DFT results

crystal	symmetry	system	method	remark	top zone-centre optical mode [cm⁻¹]	expt.
Cd₃Hg₃Se₂Te₄	Cm	uniaxial [010] strain of -1.2%	GGA-PBEsol	without LO-TO splitting	176	-
Ba₂MnH₇	Cm	-	r²SCAN	without LO-TO splitting	1916	-
MnCo	Pm-3m	biaxially strained by +3.6% in the (110) plane, cell otherwise fixed	GGA-PBEsol	without LO-TO splitting	249	-
SrCu2Cd	R-3m	-	N12	without LO-TO splitting	184	-
BaCa₂LaAu	P4/mmm	-	GGA-PBEsol	without LO-TO splitting	200	-
Ga₃In₂Bi₅	I-4m2	-	PET-OMAD-S (machine-learned potential)	without LO-TO splitting	173	-
Pb₂ZnO₃	Immm	-	LDA	without LO-TO splitting	533	-
La₆As₂SbBi₃	C2/m	-	PET-MAD-S 1.6 (machine-learned potential)	without LO-TO splitting	141	-
TiW₃	Immm	-	r²SCAN	without LO-TO splitting	303	-
Pb₃SnSe₃Te	R3m	-	GGA-PBEsol	without LO-TO splitting	149	-
BaCaO₂	P4/mmm	-	GGA-PBEsol	without LO-TO splitting	357	-
RbNaZnS₂	C2/c	-	GGA-PBEsol	without LO-TO splitting	326	-
Mg₂GeSiN₄	I-4	-	GGA-PBEsol	without LO-TO splitting	807	-
InAl3Bi4	P3m1	on the lattice of InAl3Sb4	rev-vdW-DF2	without LO-TO splitting	311	-
TaRh	P4/mmm	-	HSE06	without LO-TO splitting	198	-
MgYCuZn	F-43m	-	GGA-PBEsol	without LO-TO splitting	232	-
CsCl-type cobalt monosilicide	Pm-3m	biaxially strained by -2.25% in the (001) plane, cell otherwise fixed	HSE06	without LO-TO splitting	317	unstrained CoSi (B20 cubic, P213): highest zone-centre phonon 423.4 cm⁻¹ (single crystal, 40 K, inelastic neutron scattering)
C15 TaCr₂	-	biaxially strained by +0.75% in the (111) plane	HSE06	without LO-TO splitting	411	-
Nb₄Rh	I4/m	-	GGA-PBEsol	without LO-TO splitting	254	-
chalcopyrite magnesium silicon phosphide	-	1 GPa	GGA-PBEsol	without LO-TO splitting	488	-
2H-WS2	P63/mmc	at 4 GPa	r2SCAN+D3(BJ)	without LO-TO splitting	456	WS2 (P63/mmc) at ambient pressure: highest zone-centre phonon 438.3 cm⁻¹ (powder, 300 K, infrared reflectance)
Rb2KTlCl4	P2/m	-	LDA	without LO-TO splitting	165	-
RhScBr₆	C2	with the lattice vectors of RhAlBr₆	r2SCAN+D3(BJ)	without LO-TO splitting	282	-
MoAg₂	R-3m	-	PET-MAD-S 1.6 (machine-learned potential)	without LO-TO splitting	173	-